First-principles data

GGA-PBE run on TaW2Nb2 (I4/mmm) finished: density of states within about 0.2 eV of the Fermi level = 0.853 states/eV per atom
GGA-PBE run on Mo2CoNiP2 (P-62m), at 3 GPa finished: volume = 12.1 Å³ per atom
LAK run on Sr₂TiSnO₆ (P4/mmm, #123) finished: calculated band gap = 3.37 eV
GGA-PBEsol run on RhPd (P4/mmm), -1.2% uniaxial strain along [110] finished: density of states within about 0.2 eV of the Fermi level = 1.789 states/eV per atom, mean Fermi velocity = 3.542 10⁵ m/s, energy relative to the unstrained cell = 1.522 meV/atom, uniaxial stress, positive in tension = -2.441 GPa
GGA-PBEsol run on rock-salt SrTe (Fm-3m), -1.5% biaxial strain in the (001) plane (remark: doubtful) finished: mean electron effective mass = 0.33 electron masses
r²SCAN run on CuRhAs (P-62m, #189) finished: volume = 14.3 Å³ per atom
LDA run on AlPO₄ (P2₁, #4), +3% biaxial strain in the (010) plane, other dimensions held finished: energy relative to the unstrained cell = 4.117 meV/atom, mean in-plane stress, positive in tension = 1.486 GPa
vdW-DF run on BaPbO₃ (Imma, #74), started as C2/m finished: volume = 17.5 Å³ per atom [measured: volume = 15.44 Å³/atom (diffraction)]